First-principles data

compound & space group & system & theory & remark & result & expt. \\
\hline
RuNbO$_{4}$ & P-42$_{1}$m & fluorine atom occupying an oxygen lattice site (next to 1 Nb and 2 Ru), 1 of 16 replaced & MS1 & - & electronic DOS in a window of about ±0.4 eV centered on the Fermi energy 0.325 states/eV per atom & - \\
ZrCl & - & neutral chlorine vacancy defect in a sheet, cell size N$_{atoms}$ = 36 & r2SCAN+SOC & - & electronic DOS in a window of about ±0.4 eV centered on the Fermi energy 0.481 states/eV per atom & - \\
KNbO3 & Amm2 & Ru substituting for Nb, 1 in 8 & DFT-HSE06 & - & theoretical largest eigenvalue gap in the neighborhood of the Fermi level 2.638 eV; theoretical gap between the highest occupied and lowest unoccupied levels 2.638 eV; net spin magnetic moment per cell 3 Bohr magnetons; maximum spin magnetic moment on a single atom 1.584 Bohr magnetons & - \\
Zr3MoRh2 & P4/mmm & neutral Mo vacancy, 24-atom cell, from the pure elements & MS-PBEl & doubtful: it includes the strain energy of another functional's geometry & energy of formation 1.44 eV & - \\
NaLiCO$_{3}$ & P6$_{3}$/mmc & - & BLYP & doubtful & hole effective mass (harmonic mean over directions) 1.928 m_0 & - \\
Ca$_{2}$Pt$_{6}$Si$_{3}$ & P31m & indium atom occupying a silicon lattice site, 1 of 9 replaced & DFT-HSE06 & - & electronic DOS in a window of about ±0.4 eV centered on the Fermi energy 0.296 states/eV per atom & - \\
ordered Nb$_{2}$W$_{2.5}$Mo$_{0.5}$ & P4/mmm & (101) surface, 12.5 Å thick film & DFT-r2SCAN & - & electronic DOS in a window of about ±0.2 eV centered on the Fermi energy 0.771 states/eV per atom & - \\
SrMgHfPt$_{2}$ & I-4m2 & gold atom occupying a platinum lattice site, 1 of 10 replaced & HISS & - & electronic DOS in a window of about ±0.4 eV centered on the Fermi energy 0.485 states/eV per atom & - \\
SnCaN₂ & No. 122 & neutral point defect Caᵢ, 32 atoms per supercell & DFT-HSE06 & - & theoretical largest eigenvalue gap in the neighborhood of the Fermi level 1.717 eV; theoretical gap between the highest occupied and lowest unoccupied levels 1.717 eV & undoped SnCaN2 (R-3m): band gap 2.3 eV (UV-vis diffuse reflectance) \\
Mg$_{3}$La$_{3}$Au$_{2}$In & P-62m & - & DFT-PBEsol & - & cell volume per atom 25.2 Å³/atom & - \\
Hf$_{5}$N$_{4}$ & R-3m & tantalum atom occupying a hafnium lattice site (site 1 of 3), 1 of 20 replaced & DFT-r2SCAN & doubtful: the average over energy may be far from the value at the Fermi level itself, and can even change the other way & electronic DOS in a window of about ±0.4 eV centered on the Fermi energy 0.402 states/eV per atom & - \\
ordered TaW$_{0.5}$Mo$_{1.5}$N$_{2}$ & P4mm & - & MACE-MPA-0 (machine-learned potential) & - & softest optical mode frequency at q = 0 (negative if unstable) 44.60 1/cm & - \\